Computed values

| crystal | symmetry | case | functional | remark | result | experiment |
|---|---|---|---|---|---|---|
| LiAu2Al | Fm-3m | on the lattice of ZrAu2Al | DFT (PBEsol) | - | density of states N(E) averaged over approximately EF ± 0.2 eV 0.292 states/eV per atom; mean Fermi speed 11.68 10⁵ m/s; isotropic shear modulus μ (Hill approximation) 17.69 GPa; E_Hill 46.52 GPa; elastic stiffness c11 53.47 GPa; elastic stiffness c12 36.08 GPa | - |
| Cu2GeSe3 | Cc | +1.2% shear strain between [100] and [010] | HSE06 hybrid DFT | - | computed band gap Eg 0.50 eV | unstrained Cu2GeSe3 (Cc): band gap 0.81 eV (300 K, optical absorption edge) |
| tetragonal HfTiPd2Ge4 | No. 99 | - | MACE-MPA-0 (machine-learned potential) | - | elastic stiffness c44 67.64 GPa; Hill-averaged Poisson ratio 0.299; polycrystalline longitudinal elastic wave velocity vl 4.741 km/s; polycrystalline shear wave velocity 2.541 km/s; ΘD (elastic) 330.0 K | - |
| orthorhombic Pb3O4 | No. 55 | at 3 GPa | r2SCAN meta-GGA | - | average electron effective mass 0.55 m_0 | - |
| monoclinic Ba4Zn2PNAs2 | No. 6 | -0.5% biaxial strain in the (001) plane | r2SCAN meta-GGA | - | computed band gap Eg 0.74 eV | - |
| trigonal Co2AgCuAl6 | No. 156 | at 3 GPa | r2SCAN meta-GGA | - | lattice parameter a 4.046 Å; unit-cell edge length c 10.08 Å; density ρ 5.242 g/cm3; average nearest-neighbor distance 2.383 Å; shortest center-to-vertex distance in the Co coordination polyhedron 2.320 Å; maximum first-shell Co–neighbour separation r_max 2.769 Å | - |
| cubic Ba3SiO | No. 221 | - | MACE-MPA-0 (machine-learned potential) | - | polycrystalline longitudinal elastic wave velocity vl 3.919 km/s; polycrystalline shear wave velocity 2.161 km/s; ΘD (elastic) 228.0 K | - |
| orthorhombic NbW2Ge2Si4 | No. 42 | -1.5% uniaxial strain along [010] | HSE12+SOC | - | density of states N(E) averaged over approximately EF ± 0.2 eV 0.221 states/eV per atom | - |
| rhombohedral HfTa2VC3 | No. 160 | +1% biaxial strain in the (0001) plane | r2SCAN meta-GGA | - | V/N 12.3 Å³ per atom | - |
| hexagonal Ti6SnBi2 | No. 189 | on the lattice of Zr6SnBi2 | HISS | - | density of states N(E) averaged over approximately EF ± 0.2 eV 0.471 states/eV per atom | - |
| cubic WGa12 | No. 204 | - | HSE06 hybrid DFT | doubtful: it includes the strain energy of another functional's geometry | formation energy per atom 0.01 eV atom⁻¹ | - |
| rhombohedral TiInF6 | No. 148 | - | r2SCAN meta-GGA | - | formation energy per atom -3.19 eV atom⁻¹ | - |
| monoclinic V4Cd5O12 | No. 15 | - | PBEsol+SOC | - | density of states N(E) averaged over approximately EF ± 0.4 eV 0.550 states/eV per atom; maximum site-projected spin moment 1.620 μB; maximum absolute m_orb over all atomic sites 0.060 μB | - |
| rhombohedral LaTiP2 | No. 166 | - | LDA (VWN) | - | computed band gap Eg 0.00 eV | - |
| In3GaAs4 | I4/mmm | at 0.5 GPa | HSE06 hybrid DFT | - | density of states N(E) averaged over approximately EF ± 0.2 eV 0.508 states/eV per atom | - |
| monoclinic HgMnSSe | No. 8 | - | HSE06 hybrid DFT | - | average Mn-site bond length (4 nearest neighbors) 2.513 Å | - |
| tetragonal HfPdAg | No. 107 | - | DFT (PBEsol) | - | computed band gap Eg 0.00 eV | - |
| LiBiO2 | P4/nmm | - | r2SCAN+D3(BJ) | - | formation energy per atom -1.63 eV atom⁻¹ | - |
| trigonal MgCdZn4Se6 | No. 156 | -2.25% uniaxial strain along [1-100], other dimensions held | r2SCAN meta-GGA | - | average electron effective mass 0.14 m_0 | - |
| tetragonal Rb3SiH7 | No. 127 | - | PET-MAD-S 1.6 (machine-learned potential) | - | frequency of the lowest Γ-point optical mode (negative values denote imaginary frequencies) 29.96 cm-1 | - |
| orthorhombic SiH3BrClF | No. 62 | - | DFT-LDA | doubtful | orientationally averaged effective hole mass (harmonic average) 3.684 m_0 | - |
| cubic LiTiIrSn | No. 216 | - | r2SCAN meta-GGA | - | elastic stiffness c44 100.2 GPa; Hill-averaged Poisson ratio 0.296; polycrystalline longitudinal elastic wave velocity vl 5.093 km/s; polycrystalline shear wave velocity 2.744 km/s; ΘD (elastic) 366.0 K | - |
| rhombohedral TlScF6 | No. 148 | - | HSE06 hybrid DFT | - | computed lowest direct bandgap 6.489 eV; isotropic shear modulus μ (Hill approximation) 16.82 GPa; E_Hill 33.41 GPa; elastic stiffness c11 32.50 GPa; elastic stiffness c12 -14.69 GPa; elastic stiffness c13 9.21 GPa | - |
| trigonal Ca2YS3 | No. 164 | - | MACE-MPA-0 (machine-learned potential) | - | isotropic shear modulus μ (Hill approximation) 45.02 GPa; E_Hill 110.0 GPa; elastic stiffness c11 123.4 GPa; elastic stiffness c12 32.72 GPa; elastic stiffness c13 42.63 GPa; elastic stiffness c33 111.1 GPa | - |